HSE run on ZnInGaO4 in R3m finished: theoretical E_g^dir = 3.04 eV, theoretical energy gap including spin-orbit interaction = 3.02 eV, crystal density = 6.39 g/cm³, energy above the convex hull of competing phases = 21 meV atom⁻¹ [measured: ZnInGaO4 (R-3m): band gap 3.27 eV (powder, optical gap), band gap 3.5 eV (single crystal), density 6.1 g/cm³ (single crystal, epitaxial film, X-ray reflectivity)]
HSE run on LiAg3O2 in Ibam finished: theoretical E_g^dir = 1.84 eV
HSE run on Ga7Te10 in R32 finished: theoretical E_g^dir = 1.62 eV
HSE run on Cu3AsSeS3 in Cm finished: theoretical E_g^dir = 0.59 eV, theoretical energy gap including spin-orbit interaction = 0.39 eV
HSE run on Pb2HfZrO6 in Cm finished: theoretical E_g^dir = 3.69 eV, theoretical energy gap including spin-orbit interaction = 3.41 eV
HSE run on SnSiO3 in P2/c finished: theoretical E_g^dir = 3.45 eV, theoretical energy gap including spin-orbit interaction = 3.44 eV
r2SCAN+rVV10 run on Ag2HgSnSe2S2 in P1 finished: theoretical E_g^dir = 0.47 eV
HSE run on Ag2Ga2Se3S in C2 finished: theoretical E_g^dir = 1.76 eV
r2SCANh run on Cs2HgTe in Fm-3m finished: theoretical E_g^dir = 2.79 eV, crystal density = 5.42 g/cm³, energy above the convex hull of competing phases = 9 meV atom⁻¹
HSE run on ScMoO4 in Pbcn finished: theoretical E_g^dir = 1.54 eV
HSE run on FeO in C2/m finished: theoretical E_g^dir = 2.29 eV, crystal density = 5.85 g/cm³, energy above the convex hull of competing phases = -11 meV atom⁻¹ [measured: FeO (wuestite, Fm-3m): density 6 g/cm³]
HSE run on Ba2CaWO6 in I4/m finished: theoretical E_g^dir = 4.43 eV, theoretical energy gap including spin-orbit interaction = 4.39 eV, crystal density = 6.68 g/cm³, energy above the convex hull of competing phases = -65 meV atom⁻¹ [measured: band gap 3.6 eV (powder, diffuse reflectance), optical gap 3.6 eV (at room temperature, from the onset of optical absorption)]